Simulation summary

When SrSnS₂ (P3₁) is calculated with r2SCAN+rVV10, the V/N is 27 Å³/atom.
We ran DFT (r2SCAN) on K₂BeSnSb₂ (P-6m2) and found that its V/N is 32 Å³/atom.
We ran r2SCAN+rVV10 on TiSnS2 (R-3m) and found that its V/N is 21 Å³/atom.
In the lab, LiMnAs (P4/nmm) shows a volume of 18.72 Å³/atom (diffraction). We ran DFT (r2SCAN) on LiMnAs (P4/nmm) and found that its V/N is 18 Å³/atom.
We ran r2SCAN+D4 on Bi₂Ge₂Sb₂Se₃ (P-3m1) and found that its V/N is 30 Å³/atom.
We ran r2SCAN+D4 on NbAs₇O₁₃ (R3m) and found that its V/N is 16 Å³/atom.
When LuThNH3 (P3m1) is calculated with DFT (r2SCAN), the V/N is 11 Å³/atom.
Experiment gives CeO2 (Fm-3m) a volume of 13.18 Å³/atom (298 K, diffraction). We ran r2SCAN+rVV10 on cubic ceria and found that its V/N is 13 Å³/atom.
We ran r2SCAN+rVV10 on K₈Li₅Be₇AlF₃₀ (Pmm2) and found that its V/N is 15 Å³/atom.
We ran DFT (r2SCAN) on Li2SiF6 (P312) and found that its V/N is 10 Å³/atom.
We ran DFT (r2SCAN) on Sr3HfCu2Sb4 (I-42d) and found that its V/N is 30 Å³/atom.
We ran DFT (r2SCAN) on CaMoN2 (P63/mmc) and found that its V/N is 11 Å³/atom.
When NH₄SnF₃ (Cm) is calculated with HSE06+D3, the V/N is 12 Å³/atom.
When TbTa₂SbO₈ (C2) is calculated with DFT (r2SCAN), the V/N is 13 Å³/atom.
We ran DFT (PBE) on LuPd₂Zn₃ (P6/mmm) and found that its V/N is 17 Å³/atom.
When CaGeP₂S₆ (Pc) is calculated with r2SCAN+rVV10, the V/N is 22 Å³/atom.
We ran DFT (r2SCAN) on HfCuGe2 (P4/nmm) and found that its V/N is 16 Å³/atom.
When K₃GeClF₆ (P6₃mc) is calculated with DFT (r2SCAN), the V/N is 17 Å³/atom.
When Sc₂MoO₆ (P312) is calculated with r2SCAN+rVV10, the V/N is 12 Å³/atom.
When TeCl4 (C2/c) is measured, the volume is 30.23 Å³/atom (diffraction). We ran r2SCAN+rVV10 on TeCl₄ (tellurium tetrachloride) (Fdd2) and found that its V/N is 29 Å³/atom.
We ran DFT (r2SCAN) on RbNbWO6 (P212121) (no spin) and found that its V/N is 16 Å³/atom.
We ran r2SCAN+rVV10 on Ca2Sn3Te5 (I4/mmm) and found that its V/N is 32 Å³/atom.
We ran DFT (r2SCAN) on SrZnGa (P-6m2) and found that its V/N is 25 Å³/atom.
Measurements on CuInTe2 (I-42d) find a volume of 29.33 Å³/atom (diffraction). When chalcopyrite copper indium telluride is calculated with hybrid DFT (HSE06), the V/N is 31 Å³/atom.